Computed values

[DFT-PBEsol] LaSbS2Br2 in P21/c: volume = 27.3 Å^3/atom [experimental value: volume 28.48 Å³/atom (diffraction)]